DFT results

We ran DFT-r2SCAN on YbPdIr (Imma) (remark: doubtful: two programs disagree under PBEsol) and found that its average volume per atom is 17.7 Å³/atom.

We ran DFT-r2SCAN on Pb2CdBa3Sr2Te8 (C2/m) and found that its average volume per atom is 38.4 Å³/atom.

When Hg4MgSe4Te (Imm2) is calculated with SOGGA11, the average volume per atom is 33.0 Å³/atom.

We ran PET-OMat-S (machine-learned potential) on GaB7In4P8As4 (Fmm2) and found that its average volume per atom is 17.3 Å³/atom.

When Sn3Ni2 (R-3c) is calculated with MACE-MPA-0 (machine-learned potential), the average volume per atom is 20.2 Å³/atom.

When InAuCd (F-43m) is calculated with MS-PBEl, the average volume per atom is 23.0 Å³/atom.

We ran MACE-MPA-0 (machine-learned potential) on Zn2CuTa (P4/mmm) and found that its average volume per atom is 14.4 Å³/atom.

We ran mBEEF on Ti3Zr3Ge2P (P-62m) and found that its average volume per atom is 17.3 Å³/atom.

When Cu2Ag6Fe (Fmmm) is calculated with EAM (force field), the average volume per atom is 15.7 Å³/atom.

We ran DFT-r2SCAN on ordered Ta0.75Nb0.25Zn (I4mm) and found that its average volume per atom is 16.6 Å³/atom.

We ran DFT-PBEsol on In2ZnSiN4 (Fmm2) and found that its average volume per atom is 12.7 Å³/atom.

We ran DFT-PBEsol on AuAg7Hf2 (Amm2) (remark: doubtful: it relaxed to a cell whose proportions differ from the given one's by over 8%) and found that its average volume per atom is 17.6 Å³/atom.

When Y5LaSb6 (C2/m) is calculated with DFT-r2SCAN, the average volume per atom is 30.8 Å³/atom.

When NbTl2CsTe2Se2 (Fmm2) is calculated with DFT-r2SCAN, the average volume per atom is 37.4 Å³/atom.

We ran EAM (force field) on Ag3Au2 (R-3m) and found that its average volume per atom is 16.8 Å³/atom.

We ran HSE06+D3(BJ) on Sb2SSe2 (C2/m) and found that its average volume per atom is 24.6 Å³/atom.

In experiments on URbO3 (Pm-3m), the volume is 16.15 Å³/atom (diffraction). When perovskite URbO3 is calculated with PBEsol+U, the average volume per atom is 16.2 Å³/atom.

We ran DFT-r2SCAN on BaCuZn2 (R-3m) and found that its average volume per atom is 23.4 Å³/atom.

We ran PET-OMAD-S (machine-learned potential) on ordered Sn0.6Ge0.4 (Imm2) and found that its average volume per atom is 29.6 Å³/atom.

When Cu4Au5 (I4/mmm) is calculated with SevenNet-0 (machine-learned potential), the average volume per atom is 15.4 Å³/atom.

We ran DFT-PBEsol on VTiO3 (R3c) (remark: not the ground state; doubtful) and found that its average volume per atom is 9.8 Å³/atom.

When HgAg2SiS3Se (Cm) is calculated with PET-MAD-S 1.6 (machine-learned potential), the average volume per atom is 23.2 Å³/atom.

When MoCs2OCl5 (I4mm) is calculated with DFT-r2SCAN, the average volume per atom is 30.3 Å³/atom.

We ran SevenNet-l3i5 (machine-learned potential) on BaSr4Ta4O15 (P3m1) and found that its average volume per atom is 14.0 Å³/atom.

When TiZrHfTe6 (Cm) is calculated with rev-vdW-DF2, the average volume per atom is 28.8 Å³/atom.

Measurements on CuLaO3 (P4/mmm) find a volume of 11.59 Å³/atom (diffraction). When CuLaO3 (P2_1/c) is calculated with DFT-PBEsol, the average volume per atom is 14.7 Å³/atom.

We ran DFT-r2SCAN on ScGe2 (Fddd) and found that its average volume per atom is 19.6 Å³/atom.

As measured, NbLaO4 (C2/c) has a volume of 13.95 Å³/atom (diffraction). When NbLaO4 (P2/c) is calculated with SevenNet-0 (machine-learned potential), the average volume per atom is 14.2 Å³/atom.

We ran PET-MAD-S 1.6 (machine-learned potential) on Mg2Hg4Se5S (P1) and found that its average volume per atom is 28.0 Å³/atom.

When SnPt4Zr4GeSi2 (Pm) is calculated with DFT-HSE06, the average volume per atom is 19.6 Å³/atom.

When GaZr5HfSb2 (Amm2) is calculated with DFT-r2SCAN, the average volume per atom is 21.9 Å³/atom.

When B5N4As (I-4m2) is calculated with DFT-r2SCAN, the average volume per atom is 7.2 Å³/atom.